We ran PBEsol+SOC on Co₃Pt₂ in No. 164 ((0001) in-plane biaxial strain of +0.75%) and found that its DOS within ~0.2 eV of EF is 0.999 states/eV per atom, its maximum local spin moment is 1.818 Bohr magnetons and its magnitude of the largest atomic orbital magnetic moment is 0.101 Bohr magnetons.
When Mo4Te5S3 in Cm is calculated with RS-DDH, the computed min. direct gap is 1.282 eV.
We ran r2SCAN on V2MoO6 in P-31m and found that its volume is 10 Å³/atom.
When In₃Ni₂ in No. 164 ([112̄0] axis strained uniaxially by -0.75%) is calculated with PBEsol, the volume is 17 Å³/atom. When unstrained In3Ni2 (P-3m1) is measured, the volume is 17.65 Å³/atom (diffraction).
When O₃RbRu in No. 14 (lattice fixed to that of KRuO₃) is calculated with r2SCAN (remark: doubtful), the maximum local spin moment is 0.643 Bohr magnetons.
We ran r2SCAN0 on LaO₆Sc₃ in No. 148 and found that its computed min. direct gap is 6.908 eV and its median energy of optical transitions is 10.84 eV.
When ordered GeSe₀.₇₅Te₀.₂₅ in No. 6 ([010] axis strained uniaxially by +1.6%) is calculated with HSE06, the computed electronic band gap is 1.1 eV.
When SrTaH7 in P21/m (at 9 GPa) is calculated with r2SCAN (remark: doubtful: two programs disagree under PBEsol), the conduction-band effective mass is 2.04 m_0.